Sn2GeSi3N8 (Pm, #6), +2.25% (001) biaxial strain | HSE06@PBE | calculated direct gap E_g,dir 3.290 eV
TiCoSi (Pnma, #62) | DFT-PBE (remark: doubtful: it includes the strain energy of another functional's geometry) | enthalpy of formation -0.8 eV/atom
PbZrO3 (Amm2, #38) | RPBE | harmonic mean of the directional hole effective masses 0.628 m_e
HfW2VO8 (P-4m2) | DFT-HSE06 | net magnetization 0.1 μ_B/atom
FeCo3Pt2 (P3m1, #156) | DFT-PBEsol (remark: doubtful) | near-Fermi-level density of states (DOS, window half-width ≈ 0.4 eV) 1.033 states/eV per atom | near-E_F spin polarization -41.54 %
Nb2AsP (Pc) | DFT-r2SCAN | lattice parameter along the a axis 4.807 Å | b 4.807 Å | unit-cell parameter c 6.276 Å | ρ_calc 7.230 g/cm³ | avg. NN distance r_NN 2.565 Å | β angle of the conventional unit cell 112.5 deg
Li4NiF7 (F-43m, #216) | DFT-PBEsol | enthalpy of formation -2.4 eV/atom
MoWTe4, sheet, -1.5% biaxial strain in its plane | PET-MAD-S 1.6 (machine-learned potential) | E(ε) − E(0) 4.764 meV/atom | mean in-plane 2D stress (positive = tensile) -1.375 N/m
1T-TaSe2 (P-3m1, #164) | rev-vdW-DF2 | near-Fermi-level density of states (DOS, window half-width ≈ 0.2 eV) 0.516 states/eV per atom | average Fermi velocity 5.301 10⁵ m/s
wurtzite AlAs (P63mc, #186) | PET-MAD-S 1.6 (machine-learned potential) | volume 23 Å3/atom [lab value: AlAs (F-43m): volume = 22.67 Å³/atom (diffraction)]
ordered SnS1.75Se0.25 (R3m, #160), -0.8% (10-10) biaxial strain | HSE06@PBE | calculated bandgap 1.6 eV
BaSrHf2O6 (P4/mmm), +3% biaxial strain in the (001) plane | DFT (LDA) | calculated direct gap E_g,dir 3.529 eV
β-P4S5, P = 2 GPa | r²SCAN+D3(BJ) | maximum first-shell bond length around phosphorus 2.281 Å | volume strain ε_V -9.309 %
CoNiSi2 (P4/mmm, #123), -1.2% (100) biaxial strain | PET-OMat-S (machine-learned potential) | lowest Γ-point phonon frequency excluding acoustic modes (imaginary reported as negative) 107.7 cm-1
ordered AlAs0.75Sb0.25 (Cm, #8), +3% (010) biaxial strain | HSE06@PBE | calculated direct gap E_g,dir 1.276 eV
CuSn2CdO4 (Pm, #6) | DFT-PBE | near-Fermi-level density of states (DOS, window half-width ≈ 0.2 eV) 0.134 states/eV per atom